First-principles data

formula, symmetry, case, functional, remark, enthalpy of formation [eV atom⁻¹], experimental value
Si3CGe2, "I-4m2, no. 119", -, PET-OMAD-S (machine-learned potential), -, 0.24, -
Al3BiO6, "R3, no. 146", -, SCAN, -, -2.72, -
CoSbS (cobalt antimony sulfide), "P213, no. 198", -, r²SCAN, doubtful: it includes the strain energy of another functional's geometry, -0.36, -
Ga2PAs, Pmc21, -, MACE-MPA-0 (machine-learned potential), -, -0.39, -
Zr2BC, "R-3m, no. 166", -, PBE, -, -0.66, -
ZnCd3O4, Pm-3m, -, r²SCAN, -, -1.25, -
ZrSeTe, "P3m1, no. 156", -, r2SCAN+rVV10, -, -1.31, -
Cd3Hg2SeTe4, I-4m2, -, PET-OMAD-S+D3(BJ) (machine-learned potential), -, -0.21, -
half-Heusler VFeSb, -, -, LDA, doubtful: it includes the strain energy of another functional's geometry, -0.29, -
Cd3ZnSe4, Pc, -, PW91, doubtful: it includes the strain energy of another functional's geometry, -0.65, -
MgAg, "Pm-3m, no. 221", -, PBE, doubtful: it includes the strain energy of another functional's geometry, -0.23, "formation enthalpy = -36.9 kJ/mol (273 K, tin solution calorimetry)"
Co2NiSi6, "Immm, no. 71", -, LDA, doubtful: it includes the strain energy of another functional's geometry, -0.50, -
Ti5Nb, "Cm, no. 8", -, r²SCAN, -, 0.05, -
Zn3CdHg2S6, "P1, no. 1", -, PBE, -, -0.54, -
YGaO3, "R3c, no. 161", -, r²SCAN, doubtful: it includes the strain energy of another functional's geometry, -2.99, -
BN (boron nitride), "P-6m2, no. 187", "ultrathin sheet, 1 layer", LDA, -, -1.66, -
CuInSeS, "Cc, no. 9", -, r²SCAN, -, -0.60, -
TiPtSi2, Pmn21, -, PET-OMat-S (machine-learned potential), -, -0.58, -
Cu2Ag2SO, "Cmm2, no. 35", -, MACE-MPA-0 (machine-learned potential), -, -0.23, -
VMoGe4, "P21/m, no. 11", -, PBE, doubtful: it includes the strain energy of another functional's geometry, -0.08, -
ZrTaC2, "R-3m, no. 166", -, PBE, doubtful: it includes the strain energy of another functional's geometry, -0.87, -
InGaSSe, R3m, -, PBE+D3(BJ), -, -0.55, -
CrNb2CN2, "Immm, no. 71", -, PBEsol, -, -0.78, -
TiSiO4 (titanium orthosilicate), "Cmmm, no. 65", -, SevenNet-0+D3(BJ) (machine-learned potential), -, -2.90, -